Formula, Space group, System, Theory, Remark, Highest phonon wavenumber at q = 0 (without LO–TO splitting) [1/cm], lab value
LiScHf2O6, Pmm2, -, MACE-MPA-0 (machine-learned potential), without LO-TO splitting, 773, -
hcp Mg, -, +2% biaxial strain in the (0001) plane, EAM (force field), without LO-TO splitting, 323, "unstrained Mg (hcp, P63/mmc): highest zone-centre phonon = 7.23 THz (290 K, Γ3+ mode, from force-constant fit to measured phonon data)"
rutile SnO₂, -, -2% uniaxial strain along [001], PBEsol, without LO-TO splitting, 738, unstrained SnO2 (P42/mnm): highest zone-centre phonon = 781 cm⁻¹ (Raman)
InAl₂P₃, "P3m1, No. 156", -, PBEsol, without LO-TO splitting, 437, -
CaAl₂ZrO₆, "R32, No. 155", -, SevenNet-0+D3(BJ) (machine-learned potential), without LO-TO splitting, 795, -
MgCu₂GeTe₄, "I4̄, No. 82", -, PET-OMat-S (machine-learned potential), without LO-TO splitting, 254, -
Ta₄AlGeC₂, "P6̄m2, No. 187", -, PET-OMat-S (machine-learned potential), without LO-TO splitting, 649, -
WS₂, -, ultrathin sheet, PBE, without LO-TO splitting, 428, -
Ba₂CaTi₃O₉, "P4/mmm, No. 123", -, rigid-ion Morse (force field), without LO-TO splitting, 770, -
YTaO₄, "P4̄m2, No. 115", -, PBE, without LO-TO splitting, 641, "YTaO4 (M fergusonite (monoclinic)): highest zone-centre phonon = 825 cm⁻¹ (Raman-active modes only, Raman spectroscopy)"
SrLi₄CTe, "R3m, No. 160", at 9 GPa, PET-OMat-S (machine-learned potential), without LO-TO splitting, 573, -
NaFeN, P63mc, -, PET-OMat-S+D3(BJ) (machine-learned potential), without LO-TO splitting, 632, -
Mg₄SSeTe₂, "P4̄2m, No. 111", -, PET-OMat-S (machine-learned potential), without LO-TO splitting, 294, -
BaBiS2Br, I4mm, -, SevenNet-l3i5 (machine-learned potential), doubtful: it relaxed to a cell whose proportions differ from the given one's by over 8%; without LO-TO splitting, 227, -
PbGe11, P3m1, -, PET-OMAD-S (machine-learned potential), without LO-TO splitting, 273, -
Li₃SbO₄, "P4̄3m, No. 215", -, LDA, without LO-TO splitting, 759, -